Computed values

HSE06 predicts that CsH (P6/mmm) has a computed least direct gap of 1.77 eV. In experiments on CsH (Fm-3m), the band gap is 4.4 eV (at zero pressure).
r2SCAN gives SrSi2S5 (Fd-3m) a density of 2.64 g/cm³, an energy above competing phases of -4 meV/atom and a cohesive energy of 4.47 eV/atom.
r2SCAN gives Mn5Fe6Cu3 (#99) a density of 7.42 g/cm³, a cohesive energy of 3.87 eV/atom and a states at Fermi level of 0.58 per eV per atom.
HSE06+D3 gives CsWF6 (#148) a computed least direct gap of 2.17 eV and a density of 4.96 g/cm³.
r2SCAN gives CuFeF6 (P21/c) a computed band gap of 1.04 eV.
r2SCAN+rVV10 gives RbAcMg2S4 (#166) a computed band gap of 3.15 eV.
r2SCAN predicts that ZrMn2Fe4Al6 (#71) has a largest atomic moment of 2.92 μB, a magnetisation of 0.82 T, a size of the spin polarisation at Fermi level of 3 % and a lead of parallel spins over the best other order of 41.4 meV per magnetic atom.
G0W0 with spin-orbit coupling predicts that Tl2MgF4 (#139) has a computed band gap of 5.91 eV.
a learned potential, Reuss's bound at 300 K, on a structure that the potential relaxed and DFT didn't gives Tl2HgI4 (#4) a Reuss bulk modulus at 300 K by a learned potential of 12.2 GPa.
r2SCAN predicts that chalcopyrite BeGeP2 has an electronic permittivity by r2SCAN of 9.57.
PBE predicts that HfTi2N3Br3 (#59) (gap: HSE06, wavelength: 589, thickness: 500) has a computed Kane energy of the transition across the least direct gap of 0.00 eV.
r2SCAN gives Rb2TiSi3O9 (P63/m) a volume of 13.8 Å³/atom. As measured, it has a volume of 13.65 Å³/atom (diffraction).
r2SCAN predicts that LiLa2FeO6 (#12) has a density of 6.47 g/cm³ and a cohesive energy of 5.89 eV/atom.
PBE predicts that K2ReF6 (#225) has a density of 3.92 g/cm³, an energy above competing phases of 22 meV/atom and a cohesive energy of 4.31 eV/atom.
PBE0 gives KPbF3 (#148) a volume of 20.3 Å³/atom.
r2SCAN+rVV10 predicts that Na2W4O13 (#8) has a density of 6.34 g/cm³, an energy above competing phases of 31 meV/atom and a cohesive energy of 6.15 eV/atom.
r2SCAN predicts that Ra2BaUO6 (#1) has a bulk modulus of 75 GPa.
r2SCAN gives Ni3Bi2S2 (#51) a magnetic moment of 0.00 μB/atom.
PBE+U gives VO (P63/mmc) a volume of 10.4 Å³/atom. In experiments on VO (Fm-3m), the volume is 8.74 Å³/atom (diffraction).
r2SCAN0 predicts that NaPF6 (#225) has a computed band gap of 11.34 eV.
r2SCAN gives BaMgSi (#62) a volume of 27.9 Å³/atom. As measured, BaMgSi (P4/nmm) has a volume of 27.88 Å³/atom (diffraction).
r2SCAN gives Cs2Zn3N2S (P-1) a formation energy of -0.40 eV/atom.
r2SCAN+rVV10 predicts that Sr2Mn4SbP3 (P4mm) has a formation energy of -0.90 eV/atom.
PBE gives VGeSi (#62) a volume of 14.6 Å³/atom.